DFT results

r²SCAN predicts that cadmium zinc oxide (Cd₄ZnO₅) in R3m has a mean atomic volume of 15.3 Å3/atom.

r²SCAN gives olivine-type Mn₂GeSe₄ a mean atomic volume of 23.5 Å3/atom. Measurements on it find a volume of 23.35 Å³/atom (diffraction).

r²SCAN gives strontium magnesium hydride (SrMgH₄) in Cmc2₁ a mean atomic volume of 12.4 Å3/atom.

r²SCAN gives gadolinium hafnium oxide (Gd₂HfO₅) in Cmcm a mean atomic volume of 16.0 Å3/atom.

r2SCAN+U gives manganese vanadium fluoride (MnVF₄) in Cmmm a mean atomic volume of 12.9 Å3/atom.

r²SCAN gives zirconium zinc nitride (Zr₃Zn₃N) in Fd-3m a mean atomic volume of 15.8 Å3/atom.

r2SCAN+U predicts that iron oxide (Fe₄O₅) in Cmcm has a mean atomic volume of 10.0 Å3/atom. Measurements on it find a volume of 9.94 Å³/atom (diffraction).

r²SCAN gives B2 Ba1 Se6 in Cmce a mean atomic volume of 25.7 Å3/atom. Experimentally, it has a volume of 24.85 Å³/atom (diffraction).

r2SCAN+rVV10 predicts that barium calcium magnesium phosphide (BaCaMgP₂) in Cmc2₁ has a mean atomic volume of 26.2 Å3/atom.

r2SCAN+U gives FrNbV2O8 in P-3m1 a mean atomic volume of 19.1 Å3/atom.

r²SCAN predicts that calcium tin fluoride (Ca₃SnF₂) in Cmcm has a mean atomic volume of 22.9 Å3/atom.

r²SCAN predicts that Ca2HfO4 in Pbca has a mean atomic volume of 13.8 Å3/atom.

r²SCAN predicts that barium rhodium ruthenium oxide (Ba₃Rh₂RuO₉) in R3m has a mean atomic volume of 13.8 Å3/atom.

r²SCAN gives O13 Pb4 Sb3 Sc1 in R3m a mean atomic volume of 14.1 Å3/atom.

r2SCAN+rVV10 predicts that WOF4 in I4 has a mean atomic volume of 13.2 Å3/atom. Experimentally, WOF4 (C2/m) has a volume of 14.86 Å³/atom (diffraction).

r2SCAN+rVV10 predicts that Ag2 Cd1 S2 Se2 Sn1 in C2 has a mean atomic volume of 25.7 Å3/atom.